Rh6ZnAl5 (Cmmm) was studied in r2SCAN, where its volume per atom equals 13.2 Å3/atom.
Ti2MoAl (P4/mmm) was studied in r2SCAN, where its volume per atom equals 16.1 Å3/atom.
CsCdAuTe2 (Cmme) was studied in r2SCAN+rVV10, where its volume per atom equals 35.7 Å3/atom.
TiV5C4 (C2/m) was studied in r2SCAN, where its volume per atom equals 10.5 Å3/atom.
Within r2SCAN+rVV10, Tl5GaBr6 (C2/m) is found to have a volume per atom of 34.9 Å3/atom.
Within r2SCAN, WFeSi (F-43m) is found to have a volume per atom of 13.9 Å3/atom.
Rh5Al (Cmmm) was studied in r2SCAN, where its volume per atom equals 13.7 Å3/atom.
Mn3Nb(PO4)4 (P1) was studied in r2SCAN+U, where its volume per atom equals 12.3 Å3/atom.
Ag6ZnGa8 (R-3) was studied in r2SCAN, where its volume per atom equals 18.2 Å3/atom.
Within r2SCAN+U, GdCu(SeO3)2Cl (P-1) is found to have a volume per atom of 15.4 Å3/atom. When GdCu(SeO3)2Cl (P-1) is measured, the volume is 15.25 Å³/atom (diffraction).
Within r2SCAN+rVV10, KCeFeS3 (Cmcm) is found to have a volume per atom of 25.0 Å3/atom.
La4AsP2 (Cmcm) was studied in r2SCAN+rVV10, where its volume per atom equals 29.4 Å3/atom.
Ca2Ni3Cu (R-3m) was studied in r2SCAN, where its volume per atom equals 15.4 Å3/atom.
Within r2SCAN+rVV10, SrThP2S8 (P42/mbc) is found to have a volume per atom of 24.7 Å3/atom.
Within r2SCAN, Ti5BBi3 (P63/mcm) is found to have a volume per atom of 18.1 Å3/atom.
Ca2Ni3CuSi4 (P-4m2) was studied in r2SCAN, where its volume per atom equals 15.2 Å3/atom.
Rb2PaW3O12 (R-3m) was studied in r2SCAN, where its volume per atom equals 16.3 Å3/atom.
Y3ZnAl3Ge2 (P-62m) was studied in r2SCAN, where its volume per atom equals 20.0 Å3/atom.
Within r2SCAN, FeNi5 (C2/m) is found to have a volume per atom of 10.7 Å3/atom.
La5Ir2Ge (I4/mcm) was studied in r2SCAN, where its volume per atom equals 27.6 Å3/atom.
BaPd2Sn2 (P4/nmm) was studied in r2SCAN, where its volume per atom equals 24.6 Å3/atom.
Within r2SCAN, Na4PtO4 (C2/m) is found to have a volume per atom of 13.3 Å3/atom.
Within r2SCAN, HfRhAu2 (Cmcm) is found to have a volume per atom of 16.8 Å3/atom.
Within r2SCAN, La2UPuN6 (P21/c) is found to have a volume per atom of 15.2 Å3/atom.
Within r2SCAN+U, Ca2MnZrO6 (P21/c) is found to have a volume per atom of 11.6 Å3/atom.
Cr2MnSi6 (C222) was studied in r2SCAN, where its volume per atom equals 11.6 Å3/atom.
WCrNi14 (P4/mmm) was studied in r2SCAN, where its volume per atom equals 10.9 Å3/atom.
Within r2SCAN+rVV10, GdAuS2 (R-3m) is found to have a volume per atom of 27.1 Å3/atom.
YPuO2Te (I4mm) was studied in r2SCAN, where its volume per atom equals 19.9 Å3/atom.
Li2Pd3Al (P-3m1) was studied in r2SCAN, where its volume per atom equals 13.2 Å3/atom.
Na2Cu2Si4O11 (P-1) was studied in r2SCAN+U, where its volume per atom equals 13.8 Å3/atom. In the lab, it shows a volume of 13.62 Å³/atom (298 K, diffraction).
Ba2InGa3Ge4 (P-4m2) was studied in r2SCAN, where its volume per atom equals 24.0 Å3/atom.